Simulation summary

AlTa₄C₃ MAX phase by BLYP → average volume per atom 13 A^3/atom [measured: volume 12.64 Å³/atom (293 K, diffraction)]
rutile GeO2 in P42/mnm, on the r2SCAN structure by RPA (remark: Reuss's bound; only a stand-in for this quantity) → compression modulus 249 GPa [measured: bulk modulus 265 GPa (rutile type, K' fixed at 4, high-pressure X-ray diffraction)]